formula	space group	system	method	remark	average volume per atom [Å³/atom]	observed
Pd2CuAl3	P-3m1	-	EAM (force field)	-	15.5	-
PbSnSSe	P2/m, monoclinic	-1.5% uniaxial strain along [100]	PBEsol	-	25.9	-
Zr2AgGa	Pmm2, orthorhombic	-	PET-MAD-S 1.6 (machine-learned potential)	doubtful	19.3	-
MgMoN2	P63/mmc	-	TM	-	9.6	volume 9.68 Å³/atom (298 K, diffraction)
PdPtF6	R-3, rhombohedral	-	r2SCAN	-	13.2	volume 13.11 Å³/atom (diffraction)
AlPbO3	P-31m, trigonal	-0.5% uniaxial strain along [11-20]	PET-OMat-S (machine-learned potential)	-	15.6	-
Cu2ZnSnSe4	I-42m	-2% biaxial strain in the (110) plane	PBEsol	-	22.1	unstrained Cu2ZnSnSe4 (I-42m): volume 22.93 Å³/atom (diffraction)
rhombohedral MoS2	-	-	GFN1-xTB (tight binding)	doubtful: it relaxed to a cell whose proportions differ from the given one's by over 8%	17.8	volume 17.68 Å³/atom (diffraction)
ZrAgGa2	P4/mmm, tetragonal	at 1.5 GPa	vdW-DF3-opt1	-	17.0	-
Sb4AlP4As	I-4m2, tetragonal	-	PET-OMAD-S (machine-learned potential)	-	26.2	-
RbNaLi2Te2	P4mm, tetragonal	-	r2SCAN	-	30.5	-
BeTe	F-43m, cubic	-	r2SCAN	-	22.7	-
Hf2ScN	P63/mmc, hexagonal	-1.2% uniaxial strain along [11-20]	HSE06	-	17.6	-
MgAg2SiS4	I-42m, tetragonal	-	r2SCAN	-	21.6	-
kesterite Ag2ZnGeS4	I-4	-	r2SCAN	-	21.5	-
Ba2SrTe3	P-3m1, trigonal	-	PET-OMat-S (machine-learned potential)	-	42.3	-
Al2S2ClBr	Cm, monoclinic	-	rVV10	-	25.0	-
Cd3ZnSeTe3	R3m, rhombohedral	-	PBEsol	-	31.0	-
Ba2CdO3	P-3m1, trigonal	-	r2SCAN	-	18.1	-
TaZr2W2Mo	Amm2, orthorhombic	-	r2SCAN	-	18.0	-
Rb4ZnP2	R-3m, rhombohedral	-	r2SCAN	-	38.4	-
FePdAl2	P4/mmm, tetragonal	-	MACE-MPA-0 (machine-learned potential)	-	12.9	-
Co2Cu2Al	I4/mmm, tetragonal	-	HSE06	doubtful	12.7	-
LiAlSe2	I-42d, tetragonal	-	r2SCAN0	-	22.9	-
HfSnPt3Se10	P3m1, trigonal	at 1.5 GPa	rVV10	-	22.9	-
Sc2TiZn6	P6/mmm, hexagonal	-	PBEsol	-	15.9	-
antiperovskite Ca3SnO	Pm-3m, cubic	+0.75% biaxial strain in the (110) plane	HSE06	-	22.8	unstrained Ca3SnO (Pm-3m): volume 22.59 Å³/atom (diffraction)
BaSe2S	P-421m, tetragonal	-	PBEsol	-	26.4	-
Hf2PdSi2	Immm, orthorhombic	at 3 GPa	LDA	-	15.6	-
orthorhombic AgAlO2	-	-	LDA	-	12.1	volume 12.73 Å³/atom (diffraction)
Y2Ge2O7	C2/m, monoclinic	-	PBEsol+SOC	-	14.0	Y2Ge2O7 (P41212): volume 13.02 Å³/atom (diffraction)
NiSi2	Fm-3m	+2.4% biaxial strain in the (111) plane	r2SCAN	-	13.4	unstrained NiSi2 (Fm-3m): volume 13.17 Å³/atom (diffraction)